zircon-type YVO4 | DD-r2SCANH | calculated lowest direct band-gap energy E_dir: 5.338 eV [measured: band gap = 3.7 eV (phosphor host, Eu activated)]
indium gallium phosphide In4Ga3P7 (No. 160) | HISS | calculated lowest direct band-gap energy E_dir: 1.874 eV
ordered KBr0.2I0.8 (No. 139) | PBEsol+D3(BJ) | calculated lowest direct band-gap energy E_dir: 4.172 eV
PbSnSSe (No. 160) | HSE06 | calculated lowest direct band-gap energy E_dir: 0.413 eV
RhAsSe (No. 198), at the lattice parameters of RhAsTe | PBEsol | calculated lowest direct band-gap energy E_dir: 1.107 eV
In2Ga2P2SbAs (No. 3) | r²SCAN | calculated lowest direct band-gap energy E_dir: 0.288 eV
rubidium iridium sulfide RbIrS2 (No. 166) | LC-ωPBE | calculated lowest direct band-gap energy E_dir: 7.847 eV
BeZn4Se2Te3 (No. 8) | PBEsol | calculated lowest direct band-gap energy E_dir: 1.171 eV
indium gallium aluminum arsenide InGaAl3As5 (No. 160) | r²SCAN | calculated lowest direct band-gap energy E_dir: 0.944 eV
Cu2SiS2Te (No. 44), at a pressure of 4 GPa | HSEsol | calculated lowest direct band-gap energy E_dir: 1.917 eV
scandium aluminum nitride Sc5AlN6 (No. 65) | DD-RSH-CAM | calculated lowest direct band-gap energy E_dir: 1.447 eV
Mg2Zn2SeTe3 (No. 115), [100]–[001] shear strain: +2.25% | LDA | calculated lowest direct band-gap energy E_dir: 1.777 eV
cubic BaF2 (Fm-3m) | r²SCAN | calculated lowest direct band-gap energy E_dir: 7.521 eV [measured: smallest direct gap = 11.0 eV (far-UV reflectance)]
Li2Ga2Se3Te (No. 5) | DD-r2SCANH+SOC | calculated lowest direct band-gap energy E_dir: 3.320 eV
Li-Hf-Pt-Al compound LiHfPtAl (No. 216) | PBEsol | calculated lowest direct band-gap energy E_dir: 1.952 eV
NaSnBr3 (Cmc21) | LC-ωPBE | calculated lowest direct band-gap energy E_dir: 7.589 eV
Cu2AlBSe4 (No. 82), under uniaxial strain of +3% in the [001] direction | evGW0@PBEsol | calculated lowest direct band-gap energy E_dir: 2.387 eV
SrCoO6Br (No. 149), at the lattice parameters of SrCoO6I | HSE06 | calculated lowest direct band-gap energy E_dir: 3.423 eV
tin titanium sulfide Sn2TiS6 (No. 12), at the lattice parameters of Sn2TiSe6 | HISS+SOC | calculated lowest direct band-gap energy E_dir: 1.032 eV
ordered In0.75Al0.25As (No. 160) | HSE12s | calculated lowest direct band-gap energy E_dir: 0.899 eV
indium gallium aluminum antimonide InGa2AlSb4 (No. 82) | PBEsol | calculated lowest direct band-gap energy E_dir: 0.256 eV
wurtzite GaN (P63mc) | evGW0@r2SCAN | calculated lowest direct band-gap energy E_dir: 3.464 eV [measured: band gap = 3.4 eV (wurtzite, at Γ)]
TlHSe (No. 107) | HSEsol | calculated lowest direct band-gap energy E_dir: 2.083 eV
HfSiC2 (No. 26), ε_biax = -3.6% in the (001) plane, all other strains zero | HSE06 | calculated lowest direct band-gap energy E_dir: 0.991 eV | strain-induced change in total energy: 54.72 meV atom⁻¹ | average in-plane stress (σ_xx + σ_yy)/2 (tensile > 0): -20.70 GPa